Computed values

CaLaMgTaO6 (space group Pc) by DFT-HSE06 => computed band gap 5.94 eV
BaCuSF (space group P4/nmm) by DFT-HSE06 => computed band gap 2.75 eV; vs lab value: band gap 3.2 eV (optical measurement)
Th3AsN3 (space group R3m) by DFT-HSE06 => computed band gap 1.55 eV
Ag₃SnP₇ (space group P2₁/m) by DFT-HSE06 => computed band gap 1.09 eV
CaSnGeO5 (space group C2/c) by DFT-r2SCAN => computed band gap 3.43 eV
BaCdO₂ (space group Pnma) by r2SCANh => computed band gap 2.20 eV
trifluorosulfonium tetrafluoroborate (space group Pnma) by DD-RSH-CAM => computed band gap 12.15 eV
SbAsS₃ (space group Pnma) by an optimally tuned hybrid with spin-orbit coupling => computed band gap 1.89 eV; vs lab value: SbAsS3 (amorphous): optical gap 1.93 eV (film, 298 K, indirect allowed Tauc fit, as-prepared, optical transmission)